HSE predicts that WONH (space group P3m1, trigonal) has a theoretical Eg^dir of 3.31 eV. HSE06+D3 predicts that ordered Mg0.8Cd0.2Te (space group I-4, tetragonal) has a theoretical Eg^dir of 3.14 eV, a theoretical energy gap including spin-orbit interaction of 2.85 eV, a crystallographic density Dx of 4.36 g/cm3 and a ΔE vs. competing phases of 56 meV atom⁻¹. HSEsol gives Ba12Zn12PdZrS28 (space group I4/m, tetragonal) a theoretical Eg^dir of 1.18 eV, a theoretical energy gap including spin-orbit interaction of 1.14 eV, a crystallographic density Dx of 4.61 g/cm3 and a ΔE vs. competing phases of 33 meV atom⁻¹. HSE predicts that ordered K0.75Li0.25Si (space group P213, cubic) has a theoretical Eg^dir of 2.28 eV. HSE gives Ca2Ag2Bi2Ge2(OH)2S7 (space group P21/m, monoclinic) a theoretical Eg^dir of 1.49 eV. HSE predicts that SrB5C2N2H3 (space group Cm) has a theoretical Eg^dir of 3.24 eV, a theoretical energy gap including spin-orbit interaction of 3.06 eV, a crystallographic density Dx of 2.65 g/cm3 and a ΔE vs. competing phases of 44 meV atom⁻¹. HSE gives ZnGa2Cl4 (space group P21/c) a theoretical Eg^dir of 4.52 eV and a theoretical energy gap including spin-orbit interaction of 4.51 eV. HSE predicts that ordered In0.75Ga0.25N (space group I-42m, tetragonal) has a theoretical Eg^dir of 0.96 eV and a theoretical energy gap including spin-orbit interaction of 0.95 eV. HSE06+D3 predicts that Cs2SeS4 (space group C2, monoclinic) has a theoretical Eg^dir of 2.36 eV, a theoretical energy gap including spin-orbit interaction of 2.32 eV, a crystallographic density Dx of 3.32 g/cm3 and a ΔE vs. competing phases of 78 meV atom⁻¹. HSE gives half-Heusler FeTiTe a theoretical Eg^dir of 2.64 eV. HSE gives Ti3MoTe3O2F16 (space group P1, triclinic) a theoretical Eg^dir of 2.78 eV. HSE gives MgNb2O6 (magnesium niobate) (space group P-31m, trigonal) a theoretical Eg^dir of 4.90 eV, a theoretical energy gap including spin-orbit interaction of 4.77 eV, a crystallographic density Dx of 4.86 g/cm3 and a ΔE vs. competing phases of 99 meV atom⁻¹. As measured, MgNb2O6 (Pbcn) has an optical gap of 4.2 eV (single crystal, 15 K, optical absorption edge). As measured, MgNb2O6 (magnocolumbite, Pbcn) has a density of 4.99 g/cm³. HSE gives Cd3(SH)S2Cl (space group P21/m, monoclinic) a theoretical Eg^dir of 2.77 eV and a theoretical energy gap including spin-orbit interaction of 2.75 eV. HSE predicts that In3Si4S3 (space group P-3m1, trigonal) has a theoretical Eg^dir of 1.65 eV and a theoretical energy gap including spin-orbit interaction of 1.53 eV. r2SCANh gives tetragonal calcium titanate (space group I4/mcm, tetragonal) a theoretical Eg^dir of 3.60 eV, a crystallographic density Dx of 4.07 g/cm3 and a ΔE vs. competing phases of 17 meV atom⁻¹. In the lab, CaTiO3 (orthorhombic perovskite, Pnma) shows a smallest direct gap of 3.5 eV (Gamma-Gamma, approximate). In the lab, CaTiO3 (perovskite, Pnma) shows a density of 4.0439 g/cm³ (X-ray). HSE predicts that holmium stannate pyrochlore (remark: 4f levels left out) has a theoretical Eg^dir of 4.59 eV and a theoretical energy gap including spin-orbit interaction of 4.57 eV. r²SCAN predicts that alluaudite-like Na3In2(PO4)3 has a theoretical Eg^dir of 4.26 eV. r2SCAN+D4 gives In2Se7 (space group P21/c, monoclinic) a theoretical Eg^dir of 1.02 eV. r2SCAN+rVV10 gives Ba3GeO (space group Imma, orthorhombic) a theoretical Eg^dir of 0.18 eV. When Ba3GeO (Pnma) is measured, the optical gap is 0.58 eV (at an unstated temperature, by diffuse reflectance, on a polycrystal). HSE gives Cs2HfI4Cl2 (space group C2/m, monoclinic) a theoretical Eg^dir of 3.19 eV and a theoretical energy gap including spin-orbit interaction of 3.06 eV. HSE predicts that WTeS (space group Cm, monoclinic) has a theoretical Eg^dir of 1.49 eV and a theoretical energy gap including spin-orbit interaction of 1.23 eV. HSE gives CaAs2O4 (space group P42/mbc) a theoretical Eg^dir of 3.67 eV. HSE gives Pr4O3I4 (space group Pmm2, orthorhombic) (remark: 4f levels left out) a theoretical Eg^dir of 1.65 eV and a theoretical energy gap including spin-orbit interaction of 1.25 eV. HSE predicts that rorisite (calcium fluorochloride) has a theoretical Eg^dir of 7.29 eV.